Simulation summary

sodium thioantimonate(III) (Na3SbS3) in P2_13, cubic / r2SCAN, of the electrons alone, at long wavelengths / optical birefringence: 0.000 / RI: 2.168
Zr2Sc6O (001) in C2/m, monoclinic / DFT-r2SCAN / E_surf: 1.2 J/m2
Ni3Hf3Sb4 in I-43d, cubic / r2SCAN's bands fitted to HSE06's (with spin-orbit coupling) / E_CBM − E_VBM of the bands used (HSE06+SOC): 0.70 eV
calcium metagermanate (CaGeO3) in Pbca, orthorhombic / DFT-r2SCAN / mean atomic volume: 14 Å³ per atom; vs experiment: CaGeO3 (Pnma): volume = 10.32 Å³/atom (diffraction)
AuLuO2 in R-3m, rhombohedral / DD-RSH-CAM with spin-orbit coupling / computed electronic band gap: 4.0 eV
B2 CoTi / r2SCAN, with independent particles / k (film, λ = 248 nm): 2.91 / thin-film refractive index (n) at λ = 248 nm: 1.64
Y3Ge6N11 (211) in P4bm, tetragonal / DFT-r2SCAN (remark: may be polar) / E_surf: 1.7 J/m2
MgTiN2 in R-3m / DFT-HSE06 / computed electronic band gap: 1.3 eV
AlGaSb2 in I-42d, tetragonal / HSEsol / mean atomic volume: 28 Å³ per atom
ZnNdKTe3 in Cmcm, orthorhombic / DFT-r2SCAN / formation energy per atom: -1.3 eV per atom
Tb2PtAl4Si2 in I4/mmm / phonons alone in r2SCAN, at 300 K / mean free path of conduction electrons at 300 K with the r2SCAN meta-GGA: 7.7 nm
Mg2Sr3O5 in Immm, orthorhombic / DFT-r2SCAN / high-frequency dielectric constant ε_∞: 3.64 / lowest zone-center optical phonon frequency: -149 1/cm / highest zone-centre vibrational frequency including the LO shift: 665 1/cm